First-principles data

Task: estimate the HSE result for Ag3SbO4 (P-43n) (-2% uniaxial strain along [110]) (remark: doubtful).
Answer: computed band gap 0.74 eV

Q: What does HSE give for InGa3Sb3As (Cm)?
A: The computed band gap is 0.00 eV.

Task: estimate the vdW-DF3-opt1 result for YSeF (P-6m2).
Answer: computed band gap 1.39 eV

Q: What does PBEsol+SOC give for MgHfCoGa (F-43m) (on the lattice of MgHfRhGa)?
A: The computed band gap is 0.00 eV.

Task: estimate the HSE result for MgRuCuSn (F-43m).
Answer: computed band gap 0.00 eV

Task: estimate the HSE result for MgSnPBi (I212121).
Answer: computed band gap 0.45 eV

Task: estimate the DD-r2SCANH+SOC result for CsRbInGaO4 (I-4) (at 9 GPa).
Answer: computed band gap 5.64 eV

Q: What does r²SCAN give for KRhSe2 (R-3m)?
A: The computed band gap is 1.03 eV.

Q: What does HSE give for InAl3N4 (R3m)?
A: The computed band gap is 2.47 eV.

Q: What does HSE give for CaMnRhP2 (I-4m2) (+0.5% uniaxial strain along [100])?
A: The computed band gap is 0.00 eV.

Q: What does HSE give for NaYSeTe (R3m)?
A: The computed band gap is 2.02 eV.

Q: What does evGW0@r2SCAN give for CdHgZn2S4 (Cm) (-0.75% uniaxial strain along [010])?
A: The computed band gap is 2.16 eV.

Q: What does GGA-PBEsol give for CaNiSi2 (R3m)?
A: The computed band gap is 0.00 eV.

Q: What does HSE give for AlB2N3 (Imm2) (-1% biaxial strain in the (010) plane)?
A: The computed band gap is 4.47 eV.

Task: estimate the HSE result for ordered In0.75Ga0.25P (Pmm2).
Answer: computed band gap 1.57 eV
When In0.75Ga0.25P (P63mc) is measured, the band gap is 1.6 eV (nanostructure, 10 K, photoluminescence assigned to band-to-band emission).

Q: What does HSE give for BaCaGe4O10 (P1)?
A: The computed band gap is 4.20 eV.

Q: What does HSE give for In3GaP3Sb (Cm)?
A: The computed band gap is 0.32 eV.

Task: estimate the HSE result for TiRhGa (P63/mmc).
Answer: computed band gap 0.00 eV

Q: What does r2SCAN+rVV10 give for ordered BBr0.5I2.5 (Pm) (at 4 GPa)?
A: The computed band gap is 2.44 eV.

Q: What does PBEsol+DMFT give for Hf2Ru6C (Fm-3m)?
A: The computed band gap is 0.00 eV.

Q: What does vdW-DF-cx give for Al4NP3 (Cm)?
A: The computed band gap is 0.55 eV.

Q: What does BLYP give for Ni8Al3B (P422)?
A: The computed band gap is 0.00 eV.

Q: What does GGA-PBEsol give for V3In (Pm-3n) (on the lattice of Ta3In)?
A: The computed band gap is 0.00 eV.
As measured, unstrained V3In (A15, Pm-3n) has a band gap of 0 eV (a metal, no gap).

Q: What does GGA-PBEsol give for Sc6YN7 (I4/mmm)?
A: The computed band gap is 0.00 eV.

Q: What does PBE0 give for anatase TiO2 (I41/amd)?
A: The computed band gap is 4.35 eV.
Experiment gives it a band gap of 3.2 eV (anatase, bulk).

Task: estimate the r²SCAN result for Ag2CdI4 (P-42m).
Answer: computed band gap 2.21 eV

Task: estimate the HSE result for ordered In0.2Ga0.8As (Imm2).
Answer: computed band gap 1.02 eV
As measured, In0.2Ga0.8As (alloy, F-43m) has a band gap of 1.13 eV (film, 300 K, direct; epitaxial single crystal on (100) GaAs, n = 1e17-1e18 cm-3, electroreflectance).

Task: estimate the r2SCAN+SOC result for CdCo2P2 (I4/mmm).
Answer: computed band gap 0.00 eV

Task: estimate the evGW0@r2SCAN result for Mg2Zn2SSe3 (R3m) (on the lattice of Cd2Zn2SSe3).
Answer: computed band gap 3.07 eV

Q: What does r2SCAN+SOC give for Ti2Sn (I4/mmm) (+2.4% shear strain between [001] and [100])?
A: The computed band gap is 0.00 eV.

Q: What does DFT-LDA give for hexagonal Li3P (P63/mmc) (at 12 GPa) (remark: doubtful: the gap is so narrow that the bands may be crossed or inverted)?
A: The computed band gap is 0.11 eV.

Q: What does r²SCAN give for ZnIn2 (I4/mcm)?
A: The computed band gap is 0.00 eV.